1. ZnCoTe2O6 (P21/c): HSE06 hybrid DFT magnetization M 0.3 μ_B/atom
2. La6Ni4N6SbP3 (Amm2, #38): HSE06 hybrid DFT DOS within ~0.4 eV of EF 0.228 states/eV per atom, mixing energy relative to La3Ni2N3P2 and La3Ni2N3Sb2 in the I4/mmm structure 13.44 meV atom⁻¹
3. Pb2TiNbO6 (Fm-3m, #225), Al(Pb) center, 1-in-8 replacement: r2SCAN meta-GGA substitutional energy 1.1 eV
4. RuFeP2 (Pmc2_1, #26): MS-B86bl formation enthalpy -0.5 eV per atom
5. IrBi2 (C2/m, #12): SevenNet-l3i5 (machine-learned potential) incompressibility 41 GPa
6. Rb2SnBr5Cl (I4mm, #107): HSE06 hybrid DFT (remark: doubtful) orientationally averaged effective hole mass (harmonic average) 1.242 m₀
7. M'-type yttrium tantalate, Cu(Ta) center, 1-in-4 replacement: sX-LDA calculated largest spacing between adjacent energy levels near the Fermi level 3.367 eV, calculated energy gap between occupied and unoccupied states 1.424 eV; vs expt.: YTaO4 (P2/c): optical gap = 5.1 eV (at an unstated temperature, from absorption and luminescence, on a powder)
8. AsSBr (P2_1/m, #11): DFT-LDA calculated energy gap 1.1 eV; vs expt.: AsSBr (phase not stated): optical gap = 2.67 eV (absorption edge)
9. BaPdTe (P-6m2, #187): DFT (PBEsol) DOS within ~0.4 eV of EF 0.194 states/eV per atom
10. CsNiBr3 (cesium nickel bromide) (P6_3/mmc, #194), (11-20) surface plane, slab thickness = 14.8 Å: HISS calculated energy gap 3.9 eV
11. AgP2BiSe6 (R-3), sheet, 2 layers: r²SCAN+rVV10 electron affinity χ 4.0 eV
12. GeBiSbTe4, nanosheet: LAK electron affinity χ 4.1 eV